First-principles data

crystal & symmetry & system & experiment & method & result \\
\hline
intermetallic Pd$_{5}$Ni & No. 123 & - & - & DFT (r2SCAN) & unit-cell parameter a 2.756 Å; lattice parameter c 11.30 Å; D$_{calc}$ 11.44 g cm⁻³; mean nearest-neighbour distance 2.663 Å; closest atom–atom distance 2.570 Å \\
La$_{4}$As$_{2}$SbBi & No. 10 & Lu at the La position (next to 3 As, 2 Bi and 1 Sb), sublattice concentration 1/16 & - & DFT (r2SCAN) & unit-cell parameter a 7.787 Å; unit-cell parameter b 4.494 Å; lattice parameter c 7.842 Å; average distance from the impurity site to the 6 nearest atoms 3.088 Å; ΔV/V (per-atom volumes) -1.364 % \\
chalcopyrite-type zinc silicon phosphide & - & Ti at the Si position, sublattice concentration 1/10 & - & DFT (r2SCAN) & unit-cell parameter a 5.386 Å; lattice parameter c 10.55 Å; average distance from the impurity site to the 4 nearest atoms 2.371 Å; ΔV/V (per-atom volumes) 1.109 % \\
zirconium molybdenum germanide (Zr$_{2}$MoGe$_{2}$) & No. 127 & Ti at the Zr position, sublattice concentration 1/12 & - & DFT (r2SCAN) & unit-cell parameter a 6.812 Å; lattice parameter c 3.812 Å; average distance from the impurity site to the 6 nearest atoms 2.722 Å; ΔV/V (per-atom volumes) -0.973 % \\
CrIr3 & Pm-3m & - & a = 3.801 Å (α', ordered Cu3Au type) & DFT (r2SCAN) & unit-cell parameter a 3.807 Å; D$_{calc}$ 18.92 g cm⁻³; mean nearest-neighbour distance 2.692 Å; mean separation ⟨d⟩ between iridium and its 12 closest neighbors 2.692 Å \\
zinc vanadium oxide (ZnV$_{2}$O$_{4}$) & No. 160 & - & - & DFT (r2SCAN) & unit-cell parameter a 5.882 Å; lattice parameter c 14.80 Å \\
Cd$_{3}$SnS$_{2}$Se$_{2}$ & No. 25 & - & - & DFT (r2SCAN) & unit-cell parameter a 4.002 Å; unit-cell parameter b 5.661 Å; lattice parameter c 7.989 Å; D$_{calc}$ 6.220 g cm⁻³; mean nearest-neighbour distance 2.790 Å; mean separation ⟨d⟩ between selenium and its 6 closest neighbors 2.856 Å \\
Cs2SeCl6 & Fm-3m & - & a = 10.26 Å & DFT (r2SCAN) & unit-cell parameter a 10.40 Å \\
rutile (titanium dioxide) & - & - & a = 4.6 Å (rutile) & DFT-PBEsol & unit-cell parameter a 4.591 Å; lattice parameter c 2.939 Å \\
wurtz-stannite copper cadmium tin sulfide & - & P at the S position (site 2 of 3), dopant: P, 12.5% & - & DFT (r2SCAN) & unit-cell parameter a 7.787 Å; unit-cell parameter b 6.735 Å; lattice parameter c 6.472 Å; average distance from the impurity site to the 4 nearest atoms 2.359 Å; ΔV/V (per-atom volumes) 0.048 % \\
magnesium aluminate & No. 63 & P at the O position (next to 2 Al and 2 Mg), sublattice concentration 1/40 & - & hybrid DFT (HSE06) & unit-cell parameter a 2.774 Å; unit-cell parameter b 9.233 Å; lattice parameter c 9.554 Å; average distance from the impurity site to the 4 nearest atoms 2.249 Å; ΔV/V (per-atom volumes) 2.994 % \\
hafnium trisulfide & No. 11 & In at the S position (site 1 of 3), dopant: In, 16.7% & - & r²SCAN+rVV10 & unit-cell parameter a 5.056 Å; unit-cell parameter b 3.550 Å; lattice parameter c 9.953 Å; mean shortest interatomic distance from the doping site 3.084 Å; ΔV/V (per-atom volumes) 9.257 % \\